DFT results

Crystal & Space group & Theory & Remark & Calculated energy band gap [eV] & experimental value \\
\hline
ilmenite CdTiO3 & R-3 & hybrid DFT (HSE06) & - & 4.66 & CdTiO3 (R-3): band gap = 4.0 eV (film, 151.04 nm, UV-Vis transmission) \\
Sr$_4$Zr$_3$O$_{10}$ & Fmm2, orthorhombic & G0W0 with spin-orbit coupling & - & 5.52 & - \\
Ga$_2$Al$_4$O$_9$ & P$\bar{3}$c1, trigonal & r²SCANh & - & 6.61 & - \\
CaO & Pm$\bar{3}$m, cubic & evGW0 & - & 5.87 & CaO (NaCl type, Fm-3m): band gap = 7.0 eV (approximate value) \\
Ca$_3$In$_2$O$_6$ & Pmc2$_1$, orthorhombic & hybrid DFT (HSE06) & - & 3.84 & - \\
Pd$_2$PtAg & Pmmm, orthorhombic & rev-vdW-DF2 & - & 0.00 & - \\
CaBeSn$_2$As$_4$ & I$\bar{4}$, tetragonal & r²SCAN+rVV10 & - & 0.66 & - \\
Pr2PdAs2 & P63/mmc & DFT (r2SCAN) & 4f levels left out & 0.00 & - \\